DFT results

DFT (r2SCAN) run on Y3RuZn8 [R3m] finished: lightness (L*) = 78, a* = -1, CIELAB b* (+ yellow, − blue) = 3, CIELAB chroma = 3
DFT (r2SCAN) run on Mg3Ga2Al [No. 72] finished: hyperbolic window width = 0.00 eV, mean imaginary dielectric constant ε₂ due to interband transitions at wavelengths of 800 to 2500 nm = 31
r2SCAN shifted to the HSE06 gap run on GdCrS3 [No. 62] finished: RI at 589 nm (along a) = 3.92, index of refraction along b at a wavelength of 589 nm = 4.11, refractive index at 589 nm for light polarized along c = 3.50
DFT (r2SCAN) run on Y5Cu4In [No. 123] finished: 4d-projected local density of states at the Fermi level per eV per yttrium atom = 0.83, 3d-projected local density of states at the Fermi level per eV per copper atom = 0.11, 5s-projected local density of states at the Fermi level per eV per indium atom = 0.021, 5p-projected local density of states at the Fermi level per eV per indium atom = 0.37
DFT (r2SCAN) run on Na2RuO3 [No. 12] finished: mean atomic volume = 11.1 Å3/atom [lab value: Na2RuO3 (C2/c): volume = 11.30 Å³/atom (diffraction)]
r2SCAN shifted to the HSE06 gap run on Ti2Fe3As2 [No. 160] finished: real part of the refractive index at 589 nm with the electric field perpendicular to c = 6.99, refractive index at 589 nm for light polarized along c = 6.77
DFT (r2SCAN) run on SrCu4Al4 [I4/m] finished: 4d-projected local density of states at the Fermi level per eV per strontium atom = 0.31, 3d-projected local density of states at the Fermi level per eV per copper atom = 0.034, 3p-projected local density of states at the Fermi level per eV per aluminum atom = 0.17
r2SCAN+U shifted to the HSE06 gap run on MnTi2O5 [No. 63] finished: energy at which direct absorption first reaches 1 per micrometre = 2.88 eV, calculated energy difference ΔE (absorption onset minus band gap) = 0.05 eV, energy at which direct absorption first reaches 10 per micrometre = 3.44 eV, α_direct at λ = 589 nm = 0.00 per μm, maximum theoretical PV efficiency for a 0.5-micrometer-thick absorber (direct absorption only) = 5.6 %